Calculated properties

formula; space group; system; experimental value; theory; remark; result
Cd1 Cl6 Cs2 Sr1; Fm-3m, no. 225; -1.6% biaxial strain in the (110) plane; -; r²SCAN+D4; -; "lowest optical phonon at the zone centre (negative if imaginary) -37.90 cm⁻¹; mean electronic relative permittivity 2.765; long-wavelength refractive index (mean over directions) 1.663"
hexagonal vanadium diboride; -; +1.5% shear strain between [0001] and [1-100]; -; DFT-PBEsol; -; lowest optical phonon at the zone centre (negative if imaginary) 474.6 cm⁻¹
Ca2 O6 Sn1 Ti1; Fm-3m, no. 225; -; -; mBEEF; doubtful; hole mass (harmonic mean over directions) 1.178 m_e
In4 Rh3; Cmmm, no. 65; -; -; DFT-r2SCAN; -; volume 18.4 Å³/atom
BeZnGe2As4; I-42m; -; -; DFT-HSE06; -; "computed smallest direct gap 0.731 eV; hole mass (harmonic mean over directions) 0.143 m_e"
Co2 In1 Ta1; Fm-3m, no. 225; on the lattice of TaRu2In; -; DFT-PBEsol; -; "density of states within about 0.2 eV of the Fermi level 0.304 states/eV per atom; mean Fermi velocity 3.696 10⁵ m/s; spin polarisation near the Fermi level 70.34 %; largest spin moment on one atom 1.086 μB"
Ba2 O6 Pd1 Y1; Fm-3m, no. 225; -; -; MACE-MPA-0 (machine-learned potential); -; "shear modulus (Hill average) 54.68 GPa; Young's modulus (Hill average) 141.1 GPa; elastic constant C11 215.3 GPa; elastic constant C12 60.07 GPa; elastic constant C44 43.13 GPa; Poisson's ratio (Hill average) 0.290"
Li4 N6 Pb1 Sn1 Sr3; Cm, no. 8; -; -; DFT-PBEsol; without LO-TO splitting; highest zone-center phonon frequency 677 cm-1
As3 B6 P1 Sb2; P3m1, no. 156; -; -; PET-OMat-S (machine-learned potential); -; "shear modulus (Hill average) 100.4 GPa; Young's modulus (Hill average) 234.5 GPa; elastic constant C11 255.4 GPa; elastic constant C12 56.43 GPa; elastic constant C13 31.22 GPa; elastic constant C33 313.6 GPa"
Br2 Li1 Rb1; P4/nmm, no. 129; -; -; WC; -; formation energy -1.75 eV/atom
B2 Fe1 In1 O6; R-3, no. 148; +2% uniaxial strain along [11-20], other dimensions held; -; r²SCAN+rVV10; not the ground state; net magnetic moment 0.50 μB/atom
germanium disulphide; I-42d, no. 122; -1.5% biaxial strain in the (001) plane; -; DFT-HSE06; without LO-TO splitting; highest zone-center phonon frequency 411 cm-1
Ga2SbAs; Cm; -; -; MACE-MPA-0 (machine-learned potential); -; "highest zone-centre vibration of the computed cell 228.0 cm⁻¹; energy of mixing from GaAs and GaSb in the P63mc structure 27.34 meV/atom"
Br1 Cl2 K1; R-3m, no. 166; on the lattice of RbBrCl2; -; vdW-DF2; -; computed smallest direct gap 1.978 eV
Hf2TiS6; C2/m; -; -; HSE06+D3(BJ); -; computed band gap 1.32 eV
Ba1 I6 La1 Na1; P3, no. 143; -; -; DFT-PBEsol; -; bulk modulus 25 GPa
C4 Cd3 N8 Zn1; R-3m, no. 166; -; -; AM05; doubtful: it includes the strain energy of another functional's geometry; formation energy 0.09 eV/atom
B4 Ga3 P7; R3m, no. 160; -; -; PET-OMat-S (machine-learned potential); -; formation energy -0.17 eV/atom
dizirconium silicide; I4/mcm, no. 140; -; volume = 19.39 Å³/atom (diffraction); MS0; -; volume 19.4 Å³/atom
RuNiAgAl2; I4mm; -; -; DFT-PBEsol; -; bulk modulus 166 GPa
Br1 Cd1 Cl5 K1 Sb1; P1, no. 1; -; -; DFT-PBEsol; -; bulk modulus 14 GPa
Au1 O2 Rb5 Te1; P4/mmm, no. 123; -; -; DFT-PBEsol; -; static dielectric constant 8.3
Al2 B1 Ir6; Fm-3m, no. 225; -; -; DFT-HSE06; -; density of states within about 0.2 eV of the Fermi level 0.341 states/eV per atom
Cu4 Ir1 Ta1; F-43m, no. 216; -; -; DFT-r2SCAN; -; volume 12.6 Å³/atom
W2NbMo5; C2/m; -; -; DFT-HSE06; -; computed band gap 0.00 eV
Ba1 I6 K2 Sn1; R3, no. 146; -; -; DFT-r2SCAN; -; volume 49.2 Å³/atom
Sr2Ir; Fm-3m; -; -; BLYP; -; computed band gap 0.00 eV
In4P3Sb; Amm2; -; -; DFT-r2SCAN; -; "lattice constant a 4.288 Å; lattice constant b 8.595 Å; lattice constant c 12.15 Å; density 4.997 g/cm³; mean distance to the nearest neighbour 2.593 Å"
Mo1 Nb2 W1; Fm-3m, no. 225; -; -; OFR2; -; volume 16.5 Å³/atom
Ag1 Cu1 Fr2 Te4 Ti1; C222, no. 21; -; -; r²SCAN+D3(BJ); -; static dielectric constant 9.1
Cd2 Hg1 S4 Zn1; R3m, no. 160; +3% uniaxial strain along [1-100]; -; DSH+SOC; -; computed band gap 1.86 eV
Ba2SmZrO6; C2/m; -; -; MACE-MPA-0 (machine-learned potential); -; formation energy -3.08 eV/atom